Simulation summary

## CsKRb2Mg4P4 in I4mm
PBEsol results
mean atomic volume: 26 Å³ per atom

## Ba2LaRuO6 in P-1, at 8 GPa
PET-OMat-S (machine-learned potential) results
remark: not the ground state
mean atomic volume: 15 Å³ per atom
observed: Ba2LaRuO6 (P-1) at ambient pressure: volume = 15.59 Å³/atom (diffraction)

## cubic Ti3SnC in Pm-3m
LDA results
mean atomic volume: 14 Å³ per atom

## hexagonal TaRuGe in P-6m2
SCAN results
mean atomic volume: 15 Å³ per atom

## orthorhombic Sc2IrCu in Immm
r2SCAN-L results
mean atomic volume: 17 Å³ per atom

## orthorhombic La2InTe in Cmcm
LDA results
mean atomic volume: 32 Å³ per atom

## rhombohedral ordered Si0.25Ge0.75 in R3m, +1.5% (0001) biaxial strain
rev-vdW-DF2 results
mean atomic volume: 24 Å³ per atom

## rhombohedral Y3As2 in R-3m
r²SCAN results
mean atomic volume: 28 Å³ per atom

## tetragonal Sr2NaLaIr in P4/mmm
PET-MAD-S 1.6 (machine-learned potential) results
mean atomic volume: 39 Å³ per atom

## CsCl-type BaTe, at 1.5 gigapascals
PET-MAD-S 1.6 (machine-learned potential) results
mean atomic volume: 36 Å³ per atom
observed: BaTe (Fm-3m) at ambient pressure: volume = 42.62 Å³/atom (diffraction)

## orthorhombic YSc2InN4 in Cmmm, +1% (001) biaxial strain
HSE06 results
mean atomic volume: 13 Å³ per atom

## orthorhombic ordered In0.6Ga0.4As in Imm2
r²SCAN results
mean atomic volume: 26 Å³ per atom